{"formula": "SiN2O7", "sg": "P63/m", "xc": "MACE-MPA-0 (machine-learned potential)", "lowest zone-center optical phonon frequency (negative if imaginary) [cm^-1]": -933.5}
{"formula": "ordered Sn0.5Ge0.25Si0.25", "sg": "Cm", "case": "+1.6% uniaxial strain along [100]", "xc": "PBE", "volume per atom [Å3/atom]": 29.0}
{"formula": "InNbS4", "sg": "I-4", "xc": "MACE-MPA-0 (machine-learned potential)", "C44 [GPa]": 11.66, "Poisson's ratio νH in the Hill approximation": 0.231, "polycrystalline longitudinal elastic wave velocity vl [km s⁻¹]": 2.997, "aggregate shear-wave velocity VS [km s⁻¹]": 1.773, "Debye temperature from elastic wave velocities [K]": 189.5}
{"formula": "ordered MnS0.5Te0.5", "sg": "Pm", "case": "+0.75% uniaxial strain along [100]", "xc": "r2SCAN+rVV10", "electron effective mass [mₑ]": 1.42}
{"formula": "CsCr3TaO9", "sg": "Pmn21", "xc": "r²SCAN", "magnetic moment per atom [Bohr magnetons per atom]": 0.43}
{"formula": "YAl2N3", "sg": "P-3m1", "xc": "r²SCAN", "computed direct band gap [eV]": 1.909}
{"formula": "ordered ZnSe0.5S0.25Te0.25", "sg": "Pm", "xc": "PBEsol", "volume per atom [Å3/atom]": 22.8}
{"formula": "Cs2CuInI6", "sg": "Fm-3m", "xc": "PBE", "remark": "without LO-TO splitting", "highest phonon wavenumber at q = 0 (without LO–TO splitting) [cm^-1]": 111}
{"formula": "copper cobalt tin sulphide (Cu2CoSnS4)", "sg": "Fmm2", "xc": "r²SCAN", "maximum atom-resolved spin moment [Bohr magnetons]": 2.190}
{"formula": "HgZnGaBi2", "sg": "P2/m", "xc": "PBE", "mean Bi-site bond distance (CN = 5) [Å]": 3.070}
{"formula": "Hf2CoPtSi4", "sg": "Pm", "case": "+3% biaxial strain in the (001) plane", "xc": "LDA", "largest Hf–ligand distance in the first coordination shell [Å]": 3.195, "strain perpendicular to the (001) plane [%]": -2.614}
{"formula": "trilithium arsenide (Li3As)", "sg": "P63/mmc", "case": "on the lattice of Li3P", "xc": "PBEsol", "GH [GPa]": 37.85, "polycrystalline Young's modulus (Hill) [GPa]": 90.72, "C11 [GPa]": 120.2, "C12 [GPa]": 29.75, "C13 [GPa]": 8.22}
{"formula": "SnSi4CGe4", "sg": "R3m", "case": "at 2 GPa", "xc": "PBEsol", "relative volume variation [%]": -2.373}
{"formula": "Ba2SrZr3O9", "sg": "Pmm2", "xc": "MACE-MPA-0 (machine-learned potential)", "volume per atom [Å3/atom]": 15.2}
{"formula": "Al2O3", "sg": "R3m", "case": "+1.5% biaxial strain in the (0001) plane", "xc": "SevenNet-l3i5 (machine-learned potential)", "lowest zone-center optical phonon frequency (negative if imaginary) [cm^-1]": 210.2}
{"formula": "Sc5Al2P7", "sg": "C2/m", "case": "-1% biaxial strain in the (010) plane", "xc": "PET-OMAD-S (machine-learned potential)", "elastic strain energy [meV/atom]": 2.878, "mean in-plane stress σ∥ (positive = tensile) [GPa]": -2.676}
{"formula": "Pb4Nb2O9", "sg": "P-3m1", "case": "at 8 GPa", "xc": "PBEsol", "directional harmonic mean hole mass ⟨1/mh*⟩⁻¹ [mₑ]": 1.601}
{"formula": "Ga6Sb5As", "sg": "P3m1", "xc": "MACE-MPA-0 (machine-learned potential)", "incompressibility [GPa]": 49}
{"formula": "ordered Na2MgSe0.5S1.5", "sg": "Fmm2", "case": "+4.5% uniaxial strain along [010]", "xc": "PBEsol", "largest Mg–ligand distance in the first coordination shell [Å]": 2.692, "average transverse strain [%]": -1.323}
{"formula": "GaBAsSb", "sg": "P3m1", "xc": "PET-OMAD-S (machine-learned potential)", "remark": "doubtful: the cell is unstable against strain in DFT", "C11 [GPa]": 130.7, "C12 [GPa]": 42.87, "C13 [GPa]": 38.61, "C33 [GPa]": 87.17, "C44 [GPa]": -10.46}
{"formula": "BaAlSiH", "sg": "P3m1", "xc": "r2SCAN+rVV10", "computed direct band gap [eV]": 1.409}
{"formula": "Ge3S4Se2", "sg": "P-3m1", "case": "on the lattice of Sn3S4Se2", "xc": "PBE+D3(BJ)", "avg. NN distance rNN [Å]": 2.554, "mean Ge-site bond distance (CN = 6) [Å]": 2.554}
{"formula": "Na2SrSiS4", "sg": "I-4", "xc": "PBEsol", "computed energy band gap [eV]": 2.44, "observed": "Na2SrSiS4 (R3c): band gap 3.87 eV (powder, 295 K, diffuse reflectance)"}
{"formula": "ordered Sc0.5In0.5N", "sg": "P4/mmm", "xc": "r²SCAN", "E_form [eV per atom]": -1.03}
{"formula": "ScBiFe2O6", "sg": "R3", "xc": "PET-OMat-S (machine-learned potential)", "volume per atom [Å3/atom]": 12.1}
{"formula": "GeSi7", "sg": "Amm2", "xc": "GFN1-xTB (tight binding)", "remark": "doubtful: the gap is so narrow that the bands may be inverted", "electron effective mass [mₑ]": 0.29}
{"formula": "WSSe", "sg": "P3m1", "xc": "GFN1-xTB (tight binding)", "directional harmonic mean hole mass ⟨1/mh*⟩⁻¹ [mₑ]": 0.772}
{"formula": "MoSeTe", "sg": "P-3m1", "xc": "optB88-vdW", "computed energy band gap [eV]": 0.46}
{"formula": "CaZrPd2Pb", "sg": "Cmmm", "xc": "PET-OMAD-S (machine-learned potential)", "incompressibility [GPa]": 85}
{"formula": "chalcopyrite silver aluminum ditelluride", "case": "+2.25% biaxial strain in the (001) plane", "xc": "HSE06@PBE", "computed direct band gap [eV]": 1.776, "observed": "unstrained AgAlTe2 (chalcopyrite, I-42d): band gap 2.2 eV"}
{"formula": "Tl2O3", "sg": "R-3c", "xc": "mBJ", "computed energy band gap [eV]": 0.00, "observed": "Tl2O3 (Ia-3): band gap 1.4 eV (degenerate n-type)"}
{"formula": "NbMoPt6", "sg": "P-6m2", "xc": "WC", "density of states N(E) averaged over approximately EF ± 0.2 eV [states/eV per atom]": 0.581}